When La2FePtO6 in C2/m, #12 is calculated with HSE06, the calculated least direct gap is 1.33 eV.
We ran HSE06 on Mg3ZnO4 in Cmmm, #65 and found that its calculated least direct gap is 5.34 eV.
We ran r2SCAN on NaTi2CO2 in P-3m1, #164 and found that its density is 4.35 g/cm³, its energy above competing phases is -34 meV/atom, its cohesive energy is 6.15 eV/atom and its states at Fermi level is 0.21 per eV per atom.
We ran r2SCAN+rVV10 on NaBi2InS4 in Imma and found that its volume is 24.5 Å³/atom.
We ran HSE06 on NaSbO2 in P21, #4 and found that its calculated band gap is 3.16 eV.
We ran phonons alone in PBEsol, at 300 K on CuAu2 in I4/mmm and found that its mean free path of electrons at 300 K is 29.7 nm.
Measurements on PbF2 (phase not stated) find a density of 8.4 g/cm³ and a cohesive energy of 3.51 eV per atom (heats of formation). We ran r2SCAN on PbF2 in P-62m and found that its density is 8.75 g/cm³ and its cohesive energy is 4.06 eV/atom.
When GaAlO3 in R3m (temperature: 300, carriers: electrons, doping: 19) is calculated with AMSET in r2SCAN with spin-orbit coupling, the mobility of electrons at 300 K by AMSET is 195 cm²/(V s), the Seebeck coefficient with 10¹⁹ electrons per cm³ at 300 K by AMSET is -126 μV/K and the peak power factor with electrons at 300 K by AMSET is 3.5 μW/(cm K²).
When Cs2RbSbO3 in P213, #198 is calculated with r2SCAN, the density is 4.74 g/cm³, the energy above competing phases is 6 meV/atom and the cohesive energy is 3.52 eV/atom.
When ReRhPt in Pnma, #62 (element: Pt) is calculated with PBEsol, harmonic, the lowest optical phonon at Γ (negative if imaginary) by PBEsol is 85 cm⁻¹, the highest phonon at Γ without the LO shift by PBEsol is 239 cm⁻¹, the lowest phonon among the waves that double the cell (negative if imaginary) by PBEsol is 15 cm⁻¹, the most imaginary phonon (negative, or 0 if there is none) by PBEsol is 0 cm⁻¹, the top of the phonon spectrum by PBEsol is 239 cm⁻¹ and the mean phonon frequency by PBEsol is 158 cm⁻¹.
We ran r2SCAN on LiMgSBr in P4/nmm and found that its volume is 19.0 Å³/atom.
When hexagonal Na3Sb in P63/mmc is calculated with derived from G0W0@r2SCAN (with r2SCAN's spin-orbit coupling added), the calculated mismatch between 0.8 eV and the gap by G0W0 with spin-orbit coupling is 0.53 eV.
Experiment gives CsAgCl2 (Cmcm) a volume of 29.84 Å³/atom (diffraction). When tetragonal CsAgCl2 is calculated with r2SCAN, the volume is 31.6 Å³/atom.
We ran r2SCAN on ZnNi(CN)4 in Pccm, #49 and found that its density is 2.14 g/cm³ and its cohesive energy is 5.41 eV/atom.
Measurements on WSi2 (I4/mmm) find a volume of 13.48 Å³/atom (diffraction). When α-WSi2 is calculated with r2SCAN+rVV10, the volume is 13.3 Å³/atom.
We ran a learned potential, harmonic, on a structure that the potential relaxed and DFT didn't on LaTc2Ga2N in P4/mmm, #123 (at: A) and found that its lowest optical phonon at Γ (negative if imaginary) by a learned potential is 113 cm⁻¹, its highest phonon at Γ without the LO shift by a learned potential is 403 cm⁻¹, its lowest phonon among the waves that double the cell (negative if imaginary) by a learned potential is -180 cm⁻¹, its most imaginary phonon (negative, or 0 if there is none) by a learned potential is -180 cm⁻¹, its top of the phonon spectrum by a learned potential is 611 cm⁻¹ and its lowest phonon at A (negative if imaginary) by a learned potential is -180 cm⁻¹.
We ran PBEsol on Hg2SnF6 in P-1, #2 and found that its energy of formation is -1.91 eV/atom.
When Ca2MgNi3N3 in P-62m, #189 is calculated with r2SCAN, Reuss's bound at 300 K, the Reuss bulk modulus at 300 K by r2SCAN is 79.4 GPa.
When Zn2P2Se6 in C2/m is calculated with HSE06+D3, the calculated least direct gap is 2.49 eV, the density is 5.08 g/cm³ and the energy above competing phases is -30 meV/atom.
We ran r2SCAN+rVV10 on La2MgO4 in Cmce, #64 and found that its calculated band gap is 3.48 eV.
We ran Boltzmann equation in PET-OMAD (on a structure that the potential relaxed and DFT didn't) on PdO2 in Pnnm (temperature: 300) and found that its mean lattice thermal conductivity at 300 K by the Boltzmann equation in a learned potential is 54.30 W/(m K), its lattice thermal conductivity in its best direction at 300 K by the Boltzmann equation in a learned potential is 70.40 W/(m K), its lattice thermal conductivity in its worst direction at 300 K by the Boltzmann equation in a learned potential is 45.7 W/(m K), its ratio of the best direction's lattice thermal conductivity to the worst's at 300 K by the Boltzmann equation in a learned potential is 1.54, its mean lattice thermal conductivity with one isotope of each element at 300 K by the Boltzmann equation in a learned potential is 58.40 W/(m K) and its mean width of the phonons, as a share of their frequency, at 300 K by the Boltzmann equation in a learned potential is 0.5 %.
We ran r2SCAN on CsRbRe2O8 in I-4 and found that its net moment is 0.00 μB/atom.
When NbOCl3·H2O in P21/m, #11 is calculated with r2SCAN, the energy of formation is -1.62 eV/atom.
We ran r2SCAN+rVV10, for the best-conducting or the mean polarisation on Ba2Pt in R-3m, #166 (remark: above a zero of ε1 at 2.12 eV that is too damped to count) and found that its energy of the lowest plasmon for the best-conducting or the mean polarisation is 6.58 eV.
When MoSiN2S in P3m1, #156 is calculated with r2SCAN, the energy of formation is -0.99 eV/atom.
We ran r2SCAN on Ba3Ti3O6(BO3)2 in P31m, #157 and found that its bulk modulus is 120 GPa.
When SrLaNi3As3O in P4/nmm, #129 is calculated with PBEsol, the lowest plasma frequency of any direction is 0.37 eV, the highest plasma frequency of any direction is 4.24 eV, the root-mean-square Fermi velocity is 4.17 10⁵ m/s, the resistivity times mean free path is 17.8 10⁻¹⁶ Ω m², the resistivity times mean free path, along the best axis is 11.9 10⁻¹⁶ Ω m² and the spin polarisation of the current, negative for the minority spin is 0.0 %.
When HgZnI4 in P21/m, #11 is calculated with HSE06+D3, the energy of formation is -0.51 eV/atom.
We ran r2SCAN on Li4BaSn4Te7 in P-3m1, #164 (gap: HSE06, wavelength: 589, thickness: 30) and found that its calculated Kane energy of the transition across the least direct gap is 0.44 eV.
When Tl2HgGeSe4 (I-42m) is measured, the density is 7.716 g/cm³ (tetragonal, calculated from X-ray cell). When Tl2HgGeSe4 in I-42m, #121 is calculated with r2SCAN+rVV10, the density is 7.66 g/cm³, the energy above competing phases is -14 meV/atom and the cohesive energy is 2.94 eV/atom.
When Li3Pd4Pb in P4/mmm, #123 is calculated with r2SCAN, the volume is 14.7 Å³/atom.
We ran r2SCAN on Hf2IrCuSn2 in I-42d, #122 and found that its energy of formation is -0.65 eV/atom.